ordered Ge0.75Si0.25 [P-4m2] by DFT-LDA (remark: doubtful: the gap is so narrow that the bands may be inverted) -> electron effective mass 0.10 m_0
YCo4Ga [F-43m] by HSE06 hybrid DFT -> c44 53.19 GPa, largest atomic spin magnetic moment 2.052 μ_B, VRH Poisson's ratio 0.392, longitudinal wave velocity of the polycrystalline aggregate 4.040 km s⁻¹, vt (polycrystal) 1.703 km s⁻¹, Debye temperature derived from elastic moduli 232.0 K [lab value: YCo4Ga (alloy, P6/mmm): ordered moment 0.9 μB (for Co, 293 K, neutron powder diffraction)]